DFT results

r2SCAN run on Mg2BeHgZn2Te6 (C2) finished: volume = 30.2 Å³ per atom
r2SCAN run on orthorhombic CNZr₂ (Pmmn), on the lattice of Nb2CN finished: EPC constant λ = 0.334, electron MFP at room temperature = 15.61 nm
B3PW91 run on hexagonal BN, +3.6% uniaxial strain along [1-100] finished: calculated direct gap Eg,dir = 6.132 eV [expt.: BN (hexagonal (layered), P63/mmc): smallest direct gap 6.42 eV (film, 300 K, photocurrent excitation spectroscopy)]
HSE06 run on chalcopyrite CuGaS2 (I-42d), +0.75% biaxial strain in the (001) plane finished: (001) out-of-plane strain = -0.867 %
LAK run on rhombohedral AlInPSb (R3m) finished: volume = 28.5 Å³ per atom
PBEsol run on Mn4SSe3 (Cm) (remark: not the ground state) finished: N(E) within ~0.2 eV of EF = 0.550 states/eV per atom, spin polarization near the Fermi level = -43.15 %, largest local magnetic moment (spin contribution) = 4.283 μB
r2SCAN run on orthorhombic Nb-Pt compound NbPt₂ (Immm), +3% shear strain between [100] and [001] finished: average nearest-neighbor distance = 2.785 Å, d_min(Nb–first shell) = 2.785 Å, longest Nb bond length in the first coordination shell = 2.860 Å
PBEsol+D3(BJ) run on orthorhombic tin lead silicide (Sn₂Pb₃Si₃) (Cmm2), -0.5% biaxial strain in the (001) plane finished: calculated band gap = 0.00 eV
MACE-MPA-0 (machine-learned potential) run on hexagonal Ag₂SeTeTl₂ (P6̄m2) finished: ΔEf = -0.25 eV atom⁻¹
OFR2 run on tetragonal iron nickel zinc nitride (FeNi₂ZnN) (P4/mmm) finished: ΔEf = -0.21 eV atom⁻¹
LDA run on KNaTeBr6 (P312), -0.5% uniaxial strain along [11-20] finished: volume = 32.4 Å³ per atom
HSE06 run on tetragonal lead strontium sulfide (PbSr₃S₄) (P4/mmm) finished: volume = 27.3 Å³ per atom
r2SCAN run on orthorhombic Nb-In compound Nb₃In (Cmcm) finished: electron-phonon resistivity at 300 K = 55.2 μΩ cm
DSH+SOC run on rhombohedral ordered In₀.₄Al₀.₆N (R3m), at 10 GPa finished: calculated direct gap Eg,dir = 2.680 eV
PBEsol run on cubic calcium magnesium oxide (Ca₃MgO) (Pm3̄m) finished: mass per unit volume = 2.236 g cm⁻³, average nearest-neighbor distance = 2.665 Å, lattice parameter a = 4.922 Å, mean distance d_avg of the 2 nearest atoms from the Ca site = 2.461 Å
rev-vdW-DF2 run on monoclinic lead bromide (PbBr₃) (C2/m), +1.12% shear strain between [100] and [010] (remark: without LO-TO splitting) finished: highest Γ-point phonon frequency = 214 cm^-1
r2SCAN run on Ba2IrCu (R3m), +1.5% biaxial strain in the (0001) plane, other dimensions held (remark: without LO-TO splitting) finished: highest Γ-point phonon frequency = 166 cm^-1
optB86b-vdW run on monoclinic Ge₂SeSnTe₂ (Cm) finished: calculated band gap = 0.34 eV
PET-OMat-S (machine-learned potential) run on tetragonal lanthanum rhodium arsenide (LaRhAs) (I4₁md), -1.5% biaxial strain in the (001) plane (remark: without LO-TO splitting) finished: highest Γ-point phonon frequency = 226 cm^-1
HSE06 run on monoclinic As₃Ga₃InN (Pm) finished: polycrystalline shear wave velocity = 2.853 km/s, ΘD (elastic) = 344.0 K
SOGGA11 run on Ba2Y2LiAg3 (I4mm), -1.5% uniaxial strain along [001], other dimensions held finished: N(E) within ~0.2 eV of EF = 0.975 states/eV per atom, total energy per atom referenced to zero strain = 1.562 meV/atom, σ (uniaxial, tension positive) = -0.711 GPa
PBEsol+D3 run on orthorhombic GaLiSSe (I2₁2₁2₁) finished: lowest optical phonon frequency at Γ (imaginary shown as negative) = 79.30 cm^-1
optPBE-vdW run on NbWRu6Si4 (I4/mmm), at 4 GPa finished: volume = 13.5 Å³ per atom
LDA run on tetragonal ordered Ta₀.₅Nb₀.₅C (I4₁/amd) finished: N(E) within ~0.2 eV of EF = 0.348 states/eV per atom